Computed values

We ran revTPSS on CuMnSb (space group I-4m2) (-1.5% uniaxial strain along [100]) and found that its magnetization M is 0.00 μB per atom.
We ran revPBE on RuIrCo (space group P3m1) and found that its calculated band gap is 0.00 eV.
We ran mBJ on 21R-carborundum (+3.6% biaxial strain in the (0001) plane) and found that its calculated minimum direct energy gap is 3.808 eV. Experiment gives unstrained SiC (cubic, F-43m) a smallest direct gap of 6.0 eV (300 K).
We ran r²SCAN+rVV10 on Sn5Ge3O8 (space group Cm) (at 1.5 GPa) and found that its electron effective mass is 0.36 m_0.
We ran PBE+D3(BJ) on Bi4PO4Br (space group C2/m) and found that its mean atomic volume is 19.3 Å3/atom.
When Cu4PtNi2Al (space group R-3m) is calculated with EAM (force field), the lowest ω_opt(Γ) (< 0 if imaginary) is 83.77 cm^-1.
We ran DFT (PBE) on 4H hexagonal metallic silver (+4.5% shear strain between [1-100] and [0001]) (remark: doubtful) and found that its strain energy is 2.533 meV/atom.
We ran DFT-LDA on Cr2SSe (space group P4mm) and found that its density of states N(E) averaged over approximately EF ± 0.2 eV is 0.846 states/eV per atom, its mean magnitude of the group velocity on the Fermi surface is 2.329 10⁵ m/s, its spin polarisation near the Fermi level is 37.52 % and its maximum local spin moment is 0.294 Bohr magnetons.
We ran WC on KCsClI (space group P4/mmm) (at 0.5 GPa) (remark: doubtful) and found that its directionally averaged hole effective mass (harmonic mean) is 0.913 m_0.
We ran EAM (force field) on PdCo2Ni (space group P21/m) (+1% biaxial strain in the (100) plane) and found that its mean atomic volume is 12.3 Å3/atom.
When fluorite-type tin(IV) oxide is calculated with DFT-LDA (remark: doubtful: the gap is so narrow that the bands may be crossed or inverted), the calculated band gap is 0.07 eV. Measurements on SnO2 (phase not stated) find a band gap of 3.5 eV (before swift heavy ion irradiation).
We ran DFT-LDA on cubic cadmium(II) telluride (-0.75% biaxial strain in the (001) plane) (remark: without LO-TO splitting) and found that its highest phonon wavenumber at q = 0 (without LO–TO splitting) is 154 cm^-1. In experiments on unstrained CdTe (F-43m), the highest zone-centre phonon is 141 cm⁻¹ (Raman scattering).